[r2SCAN] NiO (Fm-3m), at 20 GPa (remark: doubtful; without LO-TO splitting): highest phonon wavenumber at q = 0 (without LO–TO splitting) = 482 cm⁻¹; vs measured: NiO (Fm-3m): highest zone-centre phonon = 399 cm⁻¹ (at room temperature, by infrared reflectivity, on a single crystal)
[r2SCAN+D3(BJ)] Li2PbNAs (P4/mmm): computed bandgap energy = 0.00 eV
[r2SCAN] Ti2HfCN2 (I4/mmm), -3% uniaxial strain along [001]: unit-cell parameter a = 3.142 Å, cell parameter along the c axis = 12.60 Å, ρ_calc = 8.389 g/cm^3, mean nearest-neighbor separation = 2.058 Å, d_min(Ti–first shell) = 2.015 Å, longest center-to-vertex distance in the Ti coordination polyhedron = 2.222 Å
[HSE06@PBE] SnO (Pmn21), +2.4% biaxial strain in the (010) plane: computed lowest direct band-gap energy E_dir = 2.928 eV; vs measured: unstrained SnO (P4/nmm): smallest direct gap = 2.5 eV
[PBEsol] NiZnGa2 (P-3m1), at 6 GPa: density of states at the Fermi level = 0.466 states/eV per atom, average electron speed at the Fermi level = 8.399 10⁵ m/s
[PBEsol] cubic spinel CuRh2O4, +0.75% uniaxial strain along [110]: ρ_calc = 7.263 g/cm^3, mean nearest-neighbor separation = 2.006 Å, d_min(Rh–first shell) = 2.031 Å, longest center-to-vertex distance in the Rh coordination polyhedron = 2.032 Å
[PBEsol] BaCoFeAs2 (I-4m2), +2% biaxial strain in the (001) plane, other dimensions held: density of states within about 0.2 eV of the Fermi energy = 0.591 states/eV per atom, total energy per atom referenced to zero strain = 9.480 meV per atom, ⟨σ_∥⟩ (tension positive) = 4.057 GPa
[PBE+D4] CsAgO (I4/mmm), on the lattice of RbAgO: electron effective mass = 0.42 m_e
[SevenNet-l3i5 (machine-learned potential)] YScGaN3 (Imm2): volume = 12.2 Å³/atom
[GLLB-SC] Tl2As2SnS6 (P-3): electron effective mass = 0.41 m_e
[PBEsol] EuGe2-type BaSi2: ρ_calc = 4.345 g/cm^3, mean nearest-neighbor separation = 2.702 Å, unit-cell parameter a = 4.047 Å, cell parameter along the c axis = 5.215 Å, average nearest-neighbor distance at the 3-coordinate Si site = 2.409 Å; vs measured: density = 4.26 g/cm³ (high-pressure form, EuGe2 type), a = 4.047, c = 5.33 Å (experimental value quoted from Evers)
[PBEsol] V3B2 (P4/mbm): volume = 9.6 Å³/atom; vs measured: volume = 10.02 Å³/atom (diffraction)